{"formula": "InFeO3", "sg": "P63/mmc", "case": "-2% biaxial strain in the (0001) plane", "lab value": "unstrained InFeO3 (P63/mmc): volume 11.67 Å³/atom (296 K, diffraction)", "xc": "DFT-PBEsol", "volume [Å³ per atom]": 10.9}
{"formula": "rhombohedral Ni3Se2", "sg": "R32", "case": "-1.5% biaxial strain in the (0001) plane", "xc": "DFT-PBE", "density of states within about 0.2 eV of the Fermi level [states/eV per atom]": 0.432, "energy relative to the unstrained cell [meV/atom]": 5.450, "mean in-plane stress, positive in tension [GPa]": -3.769}
{"formula": "CrNbC2", "sg": "R-3m", "xc": "SevenNet-0 (machine-learned potential)", "formation energy [eV per atom]": -0.15}
{"formula": "D03 Fe3Ga", "sg": "Fm-3m", "case": "at 5 GPa", "lab value": "Fe3Ga (Pm-3m) at ambient pressure: volume 12.45 Å³/atom (diffraction)", "xc": "DFT-PBEsol", "volume [Å³ per atom]": 11.3}
{"formula": "LiAg3Pd2H4", "sg": "Amm2", "case": "[100] axis strained uniaxially by +1%", "xc": "DFT-PBE", "density of states within about 0.2 eV of the Fermi level [states/eV per atom]": 0.131, "energy relative to the unstrained cell [meV/atom]": 0.154, "uniaxial stress, positive in tension [GPa]": 0.578}
{"formula": "murashkoite (iron(III) phosphide)", "case": "+3% biaxial strain parallel to (010)", "lab value": "unstrained FeP (Pnma): volume 11.80 Å³/atom (diffraction)", "xc": "DFT-r2SCAN", "volume [Å³ per atom]": 11.9}
{"formula": "TaMoN2", "sg": "Imm2", "xc": "MACE-MPA-0 (machine-learned potential)", "remark": "without LO-TO splitting", "highest zone-center phonon frequency [cm⁻¹]": 530}
{"formula": "ordered Ge0.5Si0.5O2", "sg": "Cmmm", "case": "+1% biaxial strain parallel to (001)", "xc": "DFT (LDA)", "volume [Å³ per atom]": 8.6}
{"formula": "4H-germanium", "case": "+1.5% biaxial strain parallel to (10-10)", "xc": "GFN1-xTB (tight binding)", "lowest optical phonon at the zone centre (negative if imaginary) [cm⁻¹]": 41.98}
{"formula": "PtNi3Al4", "sg": "P4/mmm", "case": "under +3.6% shear between [001] and [110]", "xc": "PET-MAD-S 1.6 (machine-learned potential)", "energy relative to the unstrained cell [meV/atom]": 5.550, "shear stress [GPa]": 3.946}
{"formula": "CdHgTe2", "sg": "P3m1", "xc": "DFT (LDA)", "remark": "without LO-TO splitting", "highest zone-center phonon frequency [cm⁻¹]": 152}
{"formula": "PbVNSb", "sg": "P3m1", "xc": "DFT-PBE", "volume [Å³ per atom]": 20.7}